Computed values

At the r2SCAN+rVV10 level, monoclinic TiSnSe4 (P2/m) shows a cell volume per atom of 24.7 Å³/atom.
At the r2SCAN+rVV10 level, La6P2NTe3 (C2/m) shows a cell volume per atom of 28.6 Å³/atom.
According to r2SCAN+rVV10, rhombohedral KTl2Np3S8 (R3m) has a cell volume per atom of 30.3 Å³/atom.
According to r2SCAN+rVV10, CsK2Ca2Cl7 (I4/mmm) has a cell volume per atom of 31.1 Å³/atom.
At the r2SCAN+rVV10 level, Tl2Au2ThTe4 (C2/m) shows a cell volume per atom of 30.9 Å³/atom.
At the r2SCAN level, cubic Ba2CeRuO6 (Fm-3m) shows a cell volume per atom of 15.0 Å³/atom.
According to r2SCAN, orthorhombic Ca3Co2Ga7 (Cmmm) has a cell volume per atom of 19.1 Å³/atom.
According to r2SCAN, LiLa4PdO8 (Cmmm) has a cell volume per atom of 14.6 Å³/atom.
At the r2SCAN level, tetragonal Ca2Pt7CuP3 (I-4m2) shows a cell volume per atom of 16.6 Å³/atom.
At the r2SCAN level, cubic ScMgAg2 (Fm-3m) shows a cell volume per atom of 18.9 Å³/atom.
According to r2SCAN, monoclinic Hf4Co2In5 (P2/m) has a cell volume per atom of 19.8 Å³/atom.
At the r2SCAN+rVV10 level, C14H12CdO8S (P2/c) shows a cell volume per atom of 10.0 Å³/atom.
According to r2SCAN+rVV10, Nb5Te8 (C2/m) has a cell volume per atom of 26.0 Å³/atom.
At the r2SCAN level, tetragonal CaCu4P3 (P4/mmm) shows a cell volume per atom of 14.7 Å³/atom.
According to r2SCAN, tetragonal Ba2CaPt2 (P4/mbm) has a cell volume per atom of 30.6 Å³/atom.
At the r2SCAN+rVV10 level, monoclinic Tl3RhCl7 (Cm) shows a cell volume per atom of 26.7 Å³/atom.
At the r2SCAN level, tetragonal YbPS4 (I41/acd) shows a cell volume per atom of 22.8 Å³/atom. Experimentally, it has a volume of 22.49 Å³/atom (diffraction).
According to r2SCAN, monoclinic Sr3RhSn3 (C2/m) has a cell volume per atom of 30.4 Å³/atom.
According to r2SCAN+rVV10, rhombohedral Na3PaPu3Se8 (R-3m) has a cell volume per atom of 28.0 Å³/atom.
According to r2SCAN, Ba6Au5 (Immm) has a cell volume per atom of 34.6 Å³/atom.
At the r2SCAN+rVV10 level, rhombohedral Hg3(BF4)2 (R-3m) shows a cell volume per atom of 15.2 Å³/atom.
According to r2SCAN+rVV10, tetragonal Na2CuSnSe4 (I-4) has a cell volume per atom of 25.4 Å³/atom.
According to r2SCAN, VZn2Al8 (C2/m) has a cell volume per atom of 15.4 Å³/atom.
According to r2SCAN, tetragonal FePt15Zn4 (P4/mmm) has a cell volume per atom of 14.8 Å³/atom.
According to r2SCAN+U, orthorhombic Sr2HoCu2GaO7 (Ima2) has a cell volume per atom of 12.9 Å³/atom.
At the r2SCAN level, rhombohedral Sc2ON (R-3m) shows a cell volume per atom of 11.2 Å³/atom.
At the r2SCAN level, BaNiCuSb2 (I-4m2) shows a cell volume per atom of 23.3 Å³/atom.
At the r2SCAN level, tetragonal Rb4Mg3H10 (I4/mmm) shows a cell volume per atom of 15.2 Å³/atom.
According to r2SCAN, Nb5Rh6Cu (Immm) has a cell volume per atom of 15.2 Å³/atom.
According to r2SCAN+rVV10, C11H10N2O2S2 (P-1) has a cell volume per atom of 10.0 Å³/atom.
According to r2SCAN+rVV10, triclinic C5H8BrIN2OS (P-1) has a cell volume per atom of 12.8 Å³/atom. When it is measured, the volume is 13.41 Å³/atom (294 K, diffraction).
At the r2SCAN level, monoclinic CrSb2 (C2/c) shows a cell volume per atom of 25.5 Å³/atom. Measurements on CrSb2 (Pnnm) find a volume of 22.59 Å³/atom (diffraction).